Simulation summary

SevenNet-l3i5 (machine-learned potential) predicts that chalcopyrite copper indium telluride (biaxial ε_∥ = -0.75%, (100) plane) has a volume per atom of 31 Å³ per atom. Experiment gives unstrained CuInTe2 (I-42d) a volume of 29.33 Å³/atom (diffraction).

PBEsol predicts that FePt3 (P4/mmm) has a volume per atom of 14 Å³ per atom. In experiments on FePt3 (Pm-3m), the volume is 14.42 Å³/atom (diffraction).